DFT results

With PET-OMat-S (machine-learned potential), we obtain for NaGeO6I (space group P312) (-3% biaxial strain in the (0001) plane) a softest optical mode frequency at q = 0 (negative if unstable) of 148.2 cm⁻¹.
With DFT-PBEsol, we obtain for RhAgCu2 (space group Fm-3m) a cell volume per atom of 13.2 Å³ per atom.
Experimentally, Ta2O5 (Pmmm) at ambient pressure has a volume of 12.73 Å³/atom (diffraction). With PET-OMat-S (machine-learned potential), we obtain for orthorhombic tantalum oxide Ta$_2$O$_5$ (space group Pmmn) (at p = 20 GPa) a cell volume per atom of 13.1 Å³ per atom.
With PBEsol+SOC, we obtain for Co4Al3GaGe4 (space group I4mm) a magnetic moment of 0.15 μB/atom.
Calculations on Ba₂Ir₂CoRhB₄ (space group No. 21) with DFT-r2SCAN yield a mean density of states in a window of roughly ±0.4 eV centred on E$_F$ of 0.287 states/eV per atom, a highest phonon frequency at q = 0 for the cell used in the calculation of 730.2 cm⁻¹ and an alloy formation enthalpy from the I$\bar{4}$m2 parent compounds BaIrRhB$_2$ and BaIrCoB$_2$ of 3.787 meV atom⁻¹.
Calculations on rhombohedral RbGeP (space group R3m) with M05 yield a computed energy band gap of 2.10 eV.
Calculations on LuInB2O6 (space group R-3) with PET-OMAD-S (machine-learned potential) yield a bulk elastic modulus of 136 GPa.
Calculations on MgCd3HgTe5 (space group R3m) with DFT-PBEsol yield a computed energy band gap of 0.34 eV.
Calculations on orthorhombic ordered Sn$_{0.4}$Si$_{0.6}$ (space group Imm2) with r2SCAN+rVV10 yield a cell volume per atom of 25.3 Å³ per atom.
With DFT-HSE06, we obtain for cubic Ta-Ru-Cu compound TaRuCu$_4$ (space group F$\bar{4}$3m) a cell volume per atom of 12.7 Å³ per atom.
With DFT-HSE06, we obtain for BaAg2Sn2 (space group I4/mmm) (+1.5% biaxial strain in the (100) plane) a mean density of states in a window of roughly ±0.2 eV centred on E$_F$ of 0.344 states/eV per atom, a strain energy per atom of 3.673 meV atom⁻¹ and a mean in-plane stress σ$_∥$ (positive = tensile) of 1.438 GPa.
Calculations on orthorhombic LiSiNO (space group Pmmn) with DFT-PBEsol yield a m$_e$* of 0.54 m_0.
With rVV10, we obtain for tetragonal Cl (space group I4/m) (remark: doubtful: two programs disagree under rVV10) a softest optical mode frequency at q = 0 (negative if unstable) of -34.40 cm⁻¹.
Calculations on PdZnSb2 (space group P-3m1) with DFT-PBEsol yield a softest optical mode frequency at q = 0 (negative if unstable) of 81.00 cm⁻¹, a basal-plane ρ$_e$-ph at 300 K of 15.47 micro-ohm cm, a c-axis ρ$_e$-ph at 300 K of 21.52 micro-ohm cm, an electron-phonon interaction constant lambda of 0.473 and an electron mean free path (EMFP) at 300 K of 8.659 nm.
Calculations on CsYS2 (space group R-3m) with DFT (LDA) yield a cell volume per atom of 27.1 Å³ per atom.
With DFT-HSE06, we obtain for orthorhombic Si$_2$CGe (space group Pmm2) (-2.25% uniaxial strain parallel to [010]) a cell volume per atom of 15.2 Å³ per atom.